First-principles data

Formula; Space group; Method; Shear modulus [GPa]; Young's modulus [GPa]; Negative ratio of transverse to axial strain; Crystallographic density Dx [g cm⁻³]; Hydrostatic bulk modulus [GPa]; Universal anisotropy factor AU; measured
rhombohedral La8As3SeS4; #166; r2SCAN+rVV10; 44.6; 113; 0.26; 5.90; 79.0; 1.5; -
trigonal Sr3MgIr2O9; #164; r²SCAN; 84.0; 214; 0.28; 7.34; 159; 0.04; -
cubic BZO; #221; r²SCAN; 101; 250; 0.24; 6.18; 163; 0.08; shear modulus 97.2 GPa (polycrystal, 96% dense, 298 K), Young's modulus 243 GPa, Poisson's ratio 0.31, density 6.26 g/cm³ (cubic, theoretical (X-ray) density)
monoclinic La4RhPtAu2; #10; r²SCAN; 24.2; 64.7; 0.34; 9.20; 65.6; 0.92; -
triclinic Sr7V4Te12O41; #2; r²SCAN; 23.4; 58.8; 0.26; 4.88; 38.3; 1.2; -
orthorhombic FeRh2Ir2; #71; r²SCAN; 153; 390; 0.27; 15.7; 283; 0.33; -
trigonal HfNb3C2As2; #156; r²SCAN; 133; 329; 0.24; 8.93; 207; 0.27; -
trigonal BiHfSbO6; #163; r²SCAN; 65.8; 171; 0.30; 8.07; 135; 0.61; -
orthorhombic Mo3MnB3; #63; r²SCAN; 183; 452; 0.23; 8.51; 284; 0.17; -
triclinic Ca6Si3O11(OH)2; #2; r²SCAN; 48.1; 123; 0.28; 2.99; 92.4; 0.22; density 2.975 g/cm³ (dellaite, calculated from cell, X-ray)
monoclinic Ga2TeSeS; #9; r2SCAN+rVV10; 18.4; 46.3; 0.26; 4.74; 29.4; 0.89; -
Sr4PdPt; I41/amd; r²SCAN; 12.8; 34.0; 0.33; 5.34; 33.3; 5.2; -
orthorhombic CaNiGa4; #63; r²SCAN; 47.0; 117; 0.25; 6.10; 76.5; 0.29; -
orthorhombic BaCu2Ge2O7; #62; r²SCAN; 38.1; 99.1; 0.30; 5.20; 79.8; 0.60; -
Mg3Se2S; Immm; r²SCAN; 49.5; 120; 0.21; 3.73; 70.0; 0.02; -
monoclinic Sc6BiP2S3; #12; r²SCAN; 59.2; 146; 0.23; 4.49; 89.6; 0.30; -
tetragonal Fe2Rh; #139; r²SCAN; 91.9; 239; 0.30; 9.24; 201; 0.45; -
monoclinic La3SnO3; #12; r²SCAN; 34.2; 90.1; 0.32; 6.13; 80.4; 0.37; -
rhombohedral Cu4SbP10; #160; r²SCAN; 52.9; 131; 0.24; 4.21; 81.8; 0.61; -
rhombohedral Mg2MnTeO6; #146; r2SCAN+U; 70.4; 183; 0.30; 4.93; 149; 0.31; -
monoclinic Ir3PtGe4; #6; r²SCAN; 74.4; 197; 0.32; 14; 179; 0.45; -
VNi9Ge2; P4/mmm; r²SCAN; 100; 262; 0.30; 9.14; 222; 0.36; -
Tl2TcCl6; Fm-3m; r2SCAN+rVV10; 11.4; 29.7; 0.30; 5.19; 24.5; 0.43; -
monoclinic Ba4Rh3O10; #14; r²SCAN; 43.1; 113; 0.31; 6.65; 101; 0.07; -